- GaAlIn₄N₃P₃ (P3m1): PBEsol+D3(BJ) (remark: doubtful: it includes the strain energy of another functional's geometry) formation energy -0.12 eV per atom
- ZnHf₃ (Pmm2): PBEsol volume 19.6 Å³ per atom
- InGaN2 (P-4m2), -2% uniaxial strain along [100]: GFN1-xTB (tight binding) energy relative to the unstrained cell 2.055 meV/atom, uniaxial stress, positive in tension -2.217 GPa
- ordered Sn₁.₅Ge₀.₅C (P3m1): rev-vdW-DF2 density of states within about 0.4 eV of the Fermi level 0.217 states/eV per atom
- alpha-AgF₂, +2% equibiaxial strain in (001): LDA density of states within about 0.4 eV of the Fermi level 0.515 states/eV per atom
- α-Mg, +2.25% [11-20] uniaxial strain: LDA density of states within about 0.2 eV of the Fermi level 0.406 states/eV per atom, uniaxial stress, positive in tension 0.364 GPa
- MnCo (R-3m), +3.6% [11-20]/[0001] shear strain: PBEsol calculated band gap 0.00 eV
- ordered In₀.₂Ga₀.₈P₀.₈Sb₀.₂ (R3m): PBEsol formation energy -0.25 eV per atom
- GaLiF₄ (R-3m): PW91 calculated band gap 4.35 eV
- TaBiSr₂O₆ (Pmm2): vdW-DF-C09 mean electron effective mass 2.27 electron masses
- rock-salt NaBr: RPBE mean electron effective mass 0.35 electron masses
- ordered Hf₀.₅Zr₀.₅GeO₄ (I-4m2): PBE mean electron effective mass 0.51 electron masses
- CsO3Cl (Pmn21), +4.5% biaxial strain in the (100) plane: MS2 mean electron effective mass 1.73 electron masses
- antifluorite Li2Te (Fm-3m): PBEsol lowest optical phonon at the zone centre (negative if imaginary) 260.8 cm⁻¹, mean electronic relative permittivity 5.078, long-wavelength refractive index (mean over directions) 2.253, birefringence (extraordinary less ordinary index) 0.000
- TiSrO₃ (Amm2): PBE0 calculated band gap 4.13 eV [experiment: TiSrO3 (cubic perovskite): band gap 3.3 eV (stated as direct at zone centre)]
- ordered In₀.₅Al₀.₅P₀.₅Sb₀.₅ (P3m1), -2.4% equibiaxial strain in (10-10): SevenNet-l3i5 (machine-learned potential) energy relative to the unstrained cell 8.416 meV/atom, mean in-plane stress, positive in tension -2.020 GPa
- NiMnPI (P3m1): PBE net magnetic moment 0.76 μB per atom
- Mn₃RuO₈ (Pm), -0.8% [100] uniaxial strain: PBE (remark: not the ground state; doubtful) volume 10.7 Å³ per atom
- CdPdMgLi (F-43m): PBE bulk modulus 66 GPa
- Ga3NSb2 (P3m1): PBE volume 23.8 Å³ per atom
- InSr (Pm-3m): PBEsol density of states within about 0.2 eV of the Fermi level 0.571 states/eV per atom, mean Fermi velocity 7.498 10⁵ m/s
- CuO (Cmce), -2.4% biaxial strain in the (001) plane: r2SCAN+rVV10 calculated band gap 0.00 eV
- In3Li5O4 (C2/m): PBEsol+D3(BJ) density of states within about 0.4 eV of the Fermi level 0.153 states/eV per atom
- AlSb: GW (G0W0 from PBE) calculated band gap 1.73 eV [experiment: band gap 1.6 eV (zincblende, 0 K)]
- RbCsGeF6 (P3m1): SevenNet-l3i5 (machine-learned potential) formation energy -2.80 eV per atom
- c-BP: PBE (remark: without LO-TO splitting) highest zone-center phonon frequency 799 cm⁻¹ [experiment: highest zone-centre phonon 794 cm⁻¹ (zinc blende, 300 K, Raman scattering)]
- Ga₂BC₂ (I4/mmm): r2SCAN density of states within about 0.2 eV of the Fermi level 0.145 states/eV per atom
- Co₂GdKO₆ (P4/mmm): SevenNet-0 (machine-learned potential) volume 11.3 Å³ per atom
- FeCo2 (C2/m), +1.5% biaxial strain in the (001) plane: MEAM (force field) volume 11.4 Å³ per atom
- Mn₂BaAs₂ (I4/mmm), at 20 gigapascals: PBEsol density 8.017 g/cm³, mean distance to the nearest neighbour 2.454 Å, mean distance from the Mn site to its 4 nearest neighbours 2.295 Å
- ordered Mg₀.₁₂₅Zn₀.₈₇₅S₀.₇₅Se₀.₂₅ (P3m1), -3% equibiaxial strain in (0001): PBEsol hole mass (harmonic mean over directions) 0.383 m_e, energy relative to the unstrained cell 17.49 meV/atom, mean in-plane stress, positive in tension -4.604 GPa
- AlCu₂Rh (P4/mmm): PBE density of states within about 0.2 eV of the Fermi level 0.252 states/eV per atom, mean Fermi velocity 6.276 10⁵ m/s